Simulation summary

DFT-PBE run on Os2W3Ta4 (C2/m) finished: formation enthalpy = -0.17 eV atom⁻¹
DFT-PBE run on NaBaAlF6 (F-43m) finished: formation enthalpy = -3.50 eV atom⁻¹
r2SCAN+U run on MnCo2NiO6 (R3) finished: formation enthalpy = -1.38 eV atom⁻¹
DFT-PBE run on LiB5S2 (I422) finished: formation enthalpy = -0.31 eV atom⁻¹
DFT-PBE run on Rh2CoO4 (Fd-3m) finished: formation enthalpy = -0.71 eV atom⁻¹
DFT-r2SCAN run on CuLaBaO4 (I4mm), NSP calculation finished: formation enthalpy = -2.41 eV atom⁻¹
DFT-r2SCAN run on FeNbScB2 (Cmmm) finished: formation enthalpy = -0.51 eV atom⁻¹
DFT-PBE run on Mn2Ta (Fd-3m), NSP calculation finished: formation enthalpy = -0.19 eV atom⁻¹ [lab value: Mn2Ta (C14 Laves, MgZn2-type, P63/mmc): formation enthalpy -43.51 kJ/mol (high-temperature direct synthesis calorimetry)]
DFT-r2SCAN run on CoTaN2 (P63/mmc) finished: formation enthalpy = -0.59 eV atom⁻¹
r2SCAN+U+rVV10 run on NiTlCl3 (P6_3/mmc) finished: formation enthalpy = -1.10 eV atom⁻¹
r2SCAN+rVV10 run on SnK2GeF6 (Pm) finished: formation enthalpy = -2.70 eV atom⁻¹
DFT-HSE06 run on LiBC2O6 (I-42d) finished: formation enthalpy = -1.66 eV atom⁻¹